DFT results

Calculations on tetragonal ZrAgSn₂ [P4/mmm] with r²SCAN yield an average volume per atom of 21.4 Å³ per atom.
Calculations on orthorhombic ruthenium monoboride(100) [Immm] (thickness t = 4.3 Å) with GGA-PBEsol yield a work function Φ of 4.72 eV.
With GGA-PBEsol, we obtain for rhombohedral Mg₂Cd₃Te₅(11-20) [R3m] (thickness t = 9.2 Å) an E_vac − E_VBM of 5.52 eV.
With r²SCAN, we obtain for the W_Fe defect in L21 MnFe₂Si (1/16 substitution) (remark: doubtful: the cells may be in different spin or electronic states, so their differences needn't come from the stated change) a DOS within ~0.4 eV of EF of 0.565 states/eV per atom and a spin polarisation near the Fermi level of 81.93 %.
With GGA-PBEsol, we obtain for the Co_Pt⁰ defect (site 4 of 4) in monoclinic CoPt₄Ni₃Si₈ [Pm] (32-atom supercell) a DOS within ~0.4 eV of EF of 0.268 states/eV per atom.
Calculations on the Ag_La⁰ defect (14-fold site) in tetragonal La₅Ag₂In [I4/mcm] (pure-element reservoirs, 32-atom supercell) with r2SCAN+D4 yield a formation enthalpy of 0.14 eV.
With r2SCAN+rVV10, we obtain for the V_Cl⁰ defect (1-fold site) in monoclinic manganese tetrachloride [P2/c] (30-atom supercell) a M_tot per cell of 19 μ_B and a largest local magnetic moment (spin contribution) of 3.602 μ_B.
Calculations on an ultrathin sheet of trigonal Pb₂GeBr₆ [P-31m] (1 ML) with rVV10 yield a formation energy of -0.99 eV per atom.
Calculations on cubic Ca₃MgN [Pm-3m] with vdW-DF-cx yield a DOS within ~0.4 eV of EF of 0.685 states/eV per atom.
Calculations on a neutral In vacancy in Pd5In [R32] (24-atom cell) with r²SCAN yield a DOS within ~0.4 eV of EF of 1.308 states/eV per atom.
With HSE03, we obtain for the (101) surface of ThFe2Ge2 [I4/mmm] (7.5 Å film) (remark: doubtful: the cells may differ in a second way, such as a distortion that only some of them made, so their differences needn't come from the stated change) a work function Φ of 4.54 eV.
With SOGGA11, we obtain for monoclinic CsVP₂S₇ [C2] a largest local magnetic moment (spin contribution) of 1.724 μ_B.
Calculations on the (11-20) surface of Sr2MgZn [R3m] (9.5 Å film) with r²SCAN yield a work function Φ of 2.91 eV.
Calculations on the V_Ni⁰ defect in tetragonal NiAu₄Cu₂ [I4/mmm] (pure-element reservoirs, 28-atom supercell) with HSE (remark: doubtful: it includes the strain energy of another functional's geometry) yield a formation enthalpy of 0.35 eV.
Calculations on rhombohedral Sn₄SbP₂ [R-3m] with SevenNet-0 (machine-learned potential) yield a polycrystalline shear modulus in the Voigt-Reuss-Hill approximation of 18.07 GPa, a VRH-averaged elastic modulus E of 46.72 GPa, an elastic constant C11 of 65.42 GPa, an elastic constant C12 of 20.99 GPa, an elastic constant C13 of 28.50 GPa and an elastic constant C33 of 52.43 GPa.
With GGA-PBEsol, we obtain for tetragonal Zr₂RuZn(110) [P4/mmm] (thickness t = 9.2 Å) a work function Φ of 4.12 eV.
With PET-OMAD-S (machine-learned potential), we obtain for the Cd_Zn defect in tetragonal MgAuZn₂ [I4/mmm] (1/16 substitution) a ΔE_sub of 0.19 eV.
With HSE, we obtain for the Fe_Ir defect in monoclinic SrCa₂LaIr [P2/m] (1/6 substitution) a DOS within ~0.4 eV of EF of 0.616 states/eV per atom, a spin polarisation near the Fermi level of -0.24 % and a largest local magnetic moment (spin contribution) of 3.102 μ_B.
With HSE, we obtain for B substituting for C in Cs2MgFeC6N6 [Fm-3m] (1 in 12) a calculated largest gap near EF of 2.627 eV, a calculated energy of the lowest unoccupied state relative to the highest occupied state of 2.066 eV, a M_tot per cell of 1 μ_B and a largest local magnetic moment (spin contribution) of 0.955 μ_B.
With GGA-PBEsol, we obtain for the Ni_Zr⁰ defect in hexagonal Zr₂NiAsP [P6₃/mmc] (pure-element reservoirs, 30-atom supercell) a formation enthalpy of 3.22 eV.
With mBEEF, we obtain for orthorhombic WSnS₃Se(110) [Imm2] (thickness t = 10.2 Å) a work function Φ of 5.78 eV.
Calculations on rhombohedral TiV₂C₂(11-20) [R-3m] (thickness t = 8.8 Å) with r²SCAN yield a surface energy σ of 3.47 J m-2.
Calculations on the Sc_La defect in cubic lanthanum zirconate [Fd-3m] (1/8 substitution) with HSE yield a calculated largest gap near EF of 5.577 eV and a calculated energy of the lowest unoccupied state relative to the highest occupied state of 5.577 eV.
With GGA-PBEsol, we obtain for a neutral Pd-on-S antisite in PdBiS [P213] (24-atom cell) a DOS within ~0.4 eV of EF of 0.416 states/eV per atom.
Calculations on the Cu_Au defect in tetragonal Sr₂Au [I4/mcm] (1/8 substitution) with PET-OMat-S (machine-learned potential) yield a ΔE_sub of 1.66 eV.
With r²SCAN, we obtain for Pt substituting for Zn in Zn2SiO4 [I-42d] (1 in 8) (remark: doubtful: two programs disagree under PBEsol) a largest local magnetic moment (spin contribution) of 1.411 μ_B.
With PET-MAD-S 1.6 (machine-learned potential), we obtain for trigonal RbLiPdF₆(11-20) [P312] (thickness t = 7.9 Å) a surface energy σ of 0.93 J m-2.
With DFT-LDA, we obtain for tetragonal Sc₂Ag₃ [I4/mmm] a DOS within ~0.4 eV of EF of 0.684 states/eV per atom.
With GGA-PBEsol, we obtain for rhombohedral Ca₄Zn₂Al [R-3m] a DOS within ~0.2 eV of EF of 0.734 states/eV per atom.
When CaV2O6 (C2/m) is measured, the formation enthalpy is -2329 kJ/mol (298 K, Kubaschewski's thermochemical tables). With WC, we obtain for monoclinic calcium metavanadate [C2/c] (remark: doubtful: it includes the strain energy of another functional's geometry) a formation energy of -2.70 eV per atom.
With SG4, we obtain for monoclinic BaCaMg [C2/m] a DOS within ~0.4 eV of EF of 1.251 states/eV per atom.
Calculations on a (101) thin film of LaYAu₄ (approximately 10 Å thick) with HSE yield a calculated electronic band gap of 0.00 eV.